{"formula": "Al4GeAs2I2", "sg": "C2221", "xc": "r2SCAN+rVV10", "volume [Å³ per atom]": 28}
{"formula": "La5Pb3Se", "sg": "P63/mcm", "xc": "DFT (PBE)", "volume [Å³ per atom]": 33}
{"formula": "TlAlS2", "sg": "C2/c", "xc": "r2SCAN meta-GGA", "volume [Å³ per atom]": 26}
{"formula": "platinum monoboride", "sg": "P63/mmc", "xc": "DFT (PBE)", "volume [Å³ per atom]": 11, "measured": "volume 9.91 Å³/atom (diffraction)"}
{"formula": "CsBaInTe3", "sg": "C2/m", "xc": "DFT-LDA", "volume [Å³ per atom]": 41}
{"formula": "Be2Ga5AlI12", "sg": "P21", "xc": "r2SCAN+rVV10", "volume [Å³ per atom]": 36}
{"formula": "ZnIr2Se4", "sg": "P-3m1", "xc": "r2SCAN meta-GGA", "volume [Å³ per atom]": 22}
{"formula": "Ti2Nb3Si3", "sg": "P63/mcm", "xc": "r2SCAN meta-GGA", "volume [Å³ per atom]": 16}
{"formula": "PuCoSb2", "sg": "P4/nmm", "xc": "r2SCAN meta-GGA", "volume [Å³ per atom]": 23}
{"formula": "V7W3Si6", "sg": "P-62m", "xc": "DFT-LDA", "volume [Å³ per atom]": 13}
{"formula": "alpha-sodamide", "sg": "Fddd", "xc": "r2SCAN meta-GGA", "volume [Å³ per atom]": 11, "measured": "volume 11.79 Å³/atom (diffraction)"}
{"formula": "NaZrAsCl", "sg": "P4/mmm", "xc": "r2SCAN+rVV10", "volume [Å³ per atom]": 21}
{"formula": "ThCu2P2", "sg": "P-3m1", "xc": "r2SCAN meta-GGA", "volume [Å³ per atom]": 18, "measured": "volume 18.18 Å³/atom (diffraction)"}
{"formula": "CaNi4Cd2", "sg": "P42/mnm", "xc": "r2SCAN meta-GGA", "volume [Å³ per atom]": 16}
{"formula": "LaUO4", "sg": "R-3m", "xc": "r2SCAN meta-GGA", "volume [Å³ per atom]": 14}
{"formula": "Tl2Mn2O7", "sg": "Fd-3m", "xc": "r2SCAN+U", "volume [Å³ per atom]": 11}